First-principles data

Formula & Symmetry & Case & Theory & Remark & Result & experiment \\
\hline
InGaN2 & P3m1 & +1.5% biaxial strain in the (0001) plane & GFN1-xTB (tight binding) & - & lowest optical phonon at the zone centre (negative if imaginary) 78.71 cm⁻¹ & - \\
NaNbS$_{2}$ & P6$_{3}$/mmc, No. 194 & (0001) in-plane biaxial strain of -2.25%, no out-of-plane cell relaxation & PET-MAD-S 1.6 (machine-learned potential) & without LO-TO splitting & highest zone-center phonon frequency 412 cm⁻¹ & - \\
SiGe & Pmm2, No. 25 & - & Tersoff (force field) & - & lowest optical phonon at the zone centre (negative if imaginary) 125.8 cm⁻¹ & - \\
Fe$_{3}$Sn & P6$_{3}$/mmc, No. 194 & ferromagnetic & r²SCAN & doubtful: it includes the strain energy of another functional's geometry & formation energy 0.08 eV per atom & - \\
Pt$_{4}$GeV & P$\bar{6}$m2, No. 187 & biaxial ε$_{∥}$ = +1.2%, (0001) plane & MACE-MPA-0 (machine-learned potential) & - & volume 15.6 Å³ per atom & - \\
2H-WSe$_{2}$ & - & biaxial ε$_{∥}$ = +1.2%, (0001) plane & PBE+D3(BJ) & - & energy relative to the unstrained cell 3.832 meV/atom; mean in-plane stress, positive in tension 2.693 GPa & - \\
GeSe & - & sheet, +0.8% biaxial strain in its plane & LDA & - & calculated smallest direct gap 0.889 eV & - \\
HfZr$_{2}$N$_{3}$ & I4/mmm, No. 139 & - & GGA-PBEsol & - & density of states within about 0.4 eV of the Fermi level 0.302 states/eV per atom; energy relative to the Cmcm order -1.710 meV/atom & - \\
ZrSiC$_{2}$ & P3m1, No. 156 & P3m1-ordered, unlike-pair fraction 38% & GGA-PBE & - & mean electron effective mass 0.29 electron masses & - \\
yavapaiite-type BaGeP$_{2}$O$_{8}$ & C2/m, No. 12 & - & GGA-PBEsol & - & shortest distance from P to its first shell of neighbours 1.522 Å; longest distance from P to its first shell of neighbours 1.566 Å & - \\
CaMnF4 & I4/mcm & - & SevenNet-l3i5 (machine-learned potential) & - & lowest optical phonon at the zone centre (negative if imaginary) -79.50 cm⁻¹ & - \\
GaAlO3 & R32 & +1% biaxial strain in the (0001) plane & GGA-PBEsol & - & volume 9.3 Å³ per atom & - \\
rock-salt YN & Fm-3m & - & WC & doubtful: the gap is so narrow that the bands may be crossed or inverted & calculated smallest direct gap 0.461 eV & smallest direct gap 1.45 eV (powder, optical absorption edge) \\
cubic SrF$_{2}$ & Fm$\bar{3}$m, No. 225 & biaxial ε$_{∥}$ = +2.4%, (110) plane & PBE+D3(BJ) & - & volume 17.2 Å³ per atom & unstrained SrF2 (Fm-3m): volume 16.26 Å³/atom (diffraction) \\
MnFeCo$_{3}$Pd$_{3}$ & P4mm, No. 99 & - & PET-OMat-S (machine-learned potential) & - & shear modulus (Hill average) 63.58 GPa; Young's modulus (Hill average) 165.9 GPa; elastic constant C11 185.4 GPa; elastic constant C12 103.3 GPa; elastic constant C13 127.2 GPa; elastic constant C33 196.2 GPa & - \\
Ta$_{2}$O$_{5}$ & Cmmm, No. 65 & biaxial ε$_{∥}$ = +3%, (001) plane & PET-MAD-S 1.6 (machine-learned potential) & - & volume 14.6 Å³ per atom & unstrained Ta2O5 (Pmmm): volume 12.73 Å³/atom (diffraction) \\
zinc-blende GaAs & F$\bar{4}$3m, No. 216 & +2.25% shear deformation between [110] and [001] & PBE0@PBE & - & calculated band gap 1.68 eV & unstrained GaAs (zincblende, F-43m): band gap 1.42 eV (300 K, spectroscopic ellipsometry) \\
CsSn$_{2}$Cl$_{5}$ & I4/mcm, No. 140 & biaxial ε$_{∥}$ = -1%, (001) plane & GGA-PBE & - & strain normal to the (001) plane 0.789 % & - \\
In3GaS4 & I-42m & - & GGA-PBEsol & - & formation energy -0.49 eV per atom & - \\
MgZnO$_{2}$ & Pmma, No. 51 & biaxial ε$_{∥}$ = -1%, (100) plane & PBE+D3(BJ) & - & energy relative to the unstrained cell 1.891 meV/atom; mean in-plane stress, positive in tension -2.600 GPa & - \\
hexagonal Na$_{3}$Sb & P6$_{3}$/mmc, No. 194 & biaxial ε$_{∥}$ = +2.4%, (11$\bar{2}$0) plane & GGA-PBEsol & - & lowest optical phonon at the zone centre (negative if imaginary) 41.81 cm⁻¹ & - \\
MnFe3 & C2/m & - & MEAM (force field) & doubtful & volume 11.9 Å³ per atom & - \\
AgTlSe2 & I-42d & - & WC & doubtful: it includes the strain energy of another functional's geometry & formation energy -0.15 eV per atom & - \\
RuPtIr2Si8 & P2/m, #10 & external pressure of 2.5 GPa & optB88-vdW & - & volume 15.6 Å³ per atom & - \\
4H-ZnS & - & initial structure: P63mc, variant 1 & GGA-PBE & - & formation energy -0.80 eV per atom & ZnS (phase not stated): formation enthalpy -205.98 kJ/mol (298.15 K) \\
MnP-type PtGe & - & -1% uniaxial deformation along [010] & GGA-PBEsol & - & volume 16.4 Å³ per atom & unstrained PtGe (Pnma): volume 16.14 Å³/atom (diffraction) \\
GaAlP$_{2}$ & Pmn2$_{1}$, No. 31 & biaxial ε$_{∥}$ = +3%, (001) plane & GGA-PBEsol & - & longest distance from Al to its first shell of neighbours 2.393 Å; strain normal to the (001) plane -3.001 % & - \\
Pt$_{4}$S$_{3}$Se$_{3}$Te$_{2}$ & Pm, No. 6 & +4.5% uniaxial deformation along [100] & PBE+D3(BJ) & - & density of states within about 0.4 eV of the Fermi level 0.249 states/eV per atom; energy relative to the unstrained cell 4.632 meV/atom; uniaxial stress, positive in tension 1.557 GPa & - \\
NaInGeS$_{4}$ & P6$_{3}$, No. 173 & at 4 GPa & GGA-PBE & - & mean electron effective mass 0.17 electron masses & - \\
TlYS$_{2}$ & R$\bar{3}$m, No. 166 & keeping the TlBiS$_{2}$ lattice & GGA-PBE & - & calculated smallest direct gap 2.275 eV & - \\
AuSiAs & F$\bar{4}$3m, No. 216 & - & GGA-PBE & without LO-TO splitting & highest zone-center phonon frequency 163 cm⁻¹ & - \\
Bi$_{2}$Se$_{2}$Te & - & 2D sheet, strained -1% along both in-plane axes & MACE-MPA-0+D3(BJ) (machine-learned potential) & - & energy relative to the unstrained cell 1.426 meV/atom; mean in-plane stress, positive in tension -0.757 N/m & - \\